compound & space group & functional & atomic volume [Å3/atom] & observed \\
\hline
L12 Pt$_3$Cd & - & SCAN & 15.6 & - \\
Cs2CdO2 & I4/mmm & MACE-MPA-0 (machine-learned potential) & 30.1 & - \\
Ti3Pb & Cmcm & r2SCAN+SOC & 18.3 & - \\
YScCS & P-3m1 & BEEF-vdW & 17.4 & - \\
BaCaBeSb2 & Cmc21 & r²SCAN & 30.1 & - \\
CsF2 & I4/mmm & r²SCAN & 21.2 & - \\
V-Rh-Sn compound VRhSn & F-43m & GGA-PBEsol & 17.8 & - \\
C11b TaNi$_2$ & - & MACE-MPA-0 (machine-learned potential) & 13.4 & volume 13.23 Å³/atom (diffraction) \\